{"formula": "PtAg2", "sg": "P2/m", "case": "(100) surface, 13.8 Å film", "xc": "HISS", "calculated bandgap [eV]": 0.0}
{"formula": "trigonal GeP", "sg": "#164", "case": "2D sheet, 1-layer", "xc": "TASK", "calculated bandgap [eV]": 1.8, "experiment": "bulk GeP (C2/m): band gap = 0.9 eV"}